[r2SCAN+U] NiPd4O5 (Ama2): ΔH_f = -0.74 eV atom⁻¹
[r²SCAN] BiCdIn2O6 (R3) (remark: the magnetic order is undecided): maximum atomic magnetic moment μ_max = 0.12 μB, magnetic polarization J = 0.06 T, unsigned degree of spin polarisation at E_F = 63 %
[r2SCAN, from the elastic constants] CsRbZrTe3 (P2_1/c): longitudinal elastic wave velocity of the polycrystalline aggregate = 2.32 km s⁻¹, shear-wave speed in the polycrystal = 1.17 km s⁻¹, elastic Debye temperature = 105 K
[G₀W₀@r2SCAN] andalusite-type Al2GeO5: hole Fermi-surface complexity factor from one-shot GW = 1.4, hole mass m_h at the G_0W_0 level (min. over directions) = 1.86 mₑ, one-shot GW effective mass of holes in the heaviest direction = 10.47 mₑ, assured p-type complexity factor calculated with G0W0 = 1.4, assured m*_DOS,h (G₀W₀) = 3.14 mₑ
[GGA-PBEsol] Ti2V7Ag3Cd4 (P4/mmm): density ρ = 8.08 g/cc, formation energy ΔE_cp relative to the most competing phases = 15 meV per atom, density of states at the Fermi level = 1.09 per eV per atom
[r2SCAN+rVV10] RbKZn3Te4 (Ima2): ΔH_f = -0.80 eV atom⁻¹
[r2SCAN+rVV10] CuTeSeI (P21/c): magnetic moment per atom = 0.00 μB per atom
[r2SCAN+rVV10] Li2Mg12ScAlO16 (R-3m): density ρ = 3.58 g/cc, formation energy ΔE_cp relative to the most competing phases = 16 meV per atom, E_coh = 5.50 eV atom⁻¹
[r²SCAN] InGaAsTe (R3m): density ρ = 6.71 g/cc, formation energy ΔE_cp relative to the most competing phases = 246 meV per atom, E_coh = 2.82 eV atom⁻¹, density of states at the Fermi level = 0.20 per eV per atom
[HSE] SiTe2 (P21/c): calculated smallest direct band-gap energy E_g,dir = 2.01 eV
[r2SCANh] Bi2O3 (C2/c): volume = 16.4 Å³/atom; vs experiment: Bi2O3 (P-421c): volume = 16.88 Å³/atom (diffraction)
[r2SCAN with the gap of HSE06, with independent particles] Na2AgPS4 (P2_1): film k at 193 nm = 1.10, n (film, λ = 193 nm) = 2.24
[Meep, on r2SCAN with the gap of HSE06] Rb2YScS4 (R-3m): polarization contrast ratio of the wire grid at a wavelength of 193 nm = 31.0 dB, wire-grid pass-axis transmission (193 nm) = 31 %
[r2SCAN+rVV10] LaScTe6 (Pmmn): incompressibility = 44 GPa
[r²SCAN] CaLa(O2)2F (P1): G = 30 GPa, E = 81 GPa
[r2SCAN+rVV10] Li3Y4MgSn4Bi4 (P-42m): second-highest principal plasma energy divided by the highest = 1, solar absorption efficiency of a flat surface = 51 %, light transmittance τ_v of a layer of thickness 10 nm under daylight illumination = 32 %, LSPR quality factor −ε′/ε″ (λ = 1550 nm) = 1.13, reflectivity at 1550 nm = 71 %, ΔR between polarizations at 1550 nm = 43 points
[the Boltzmann equation for a metal (r2SCAN, scaled by Ziman's formula, with PBEsol's spin-orbit correction)] Pt3TeSe3 (R3m), spin-orbit: if heavy: electrical resistivity due to phonon scattering at 77 K in the Ziman approximation, using r2SCAN with any correction for spin-orbit interaction = 6.29 μΩ·cm
[r²SCAN] Si31C33 (P-43m): G = 206 GPa, E = 475 GPa
[r2SCAN+rVV10] TlGeTe2 (P2_1/c): incompressibility = 18 GPa
[r²SCAN] LaPdO2 (P4/mmm): incompressibility = 148 GPa
[HSE] Li5Ag3Ti4O12 (C2/m) (remark: without LO-TO splitting): highest Γ-point phonon frequency = 748 cm^-1
[r2SCAN+rVV10] ScHfIrPtSb2 (R3m): incompressibility = 149 GPa
[r²SCAN] ZrSn2O6 (Pca2_1): magnetic moment per atom = 0.00 μB per atom
[linear response in r2SCAN] Sc4TiTaMo4C10 (R3m): total EPC strength = 1.78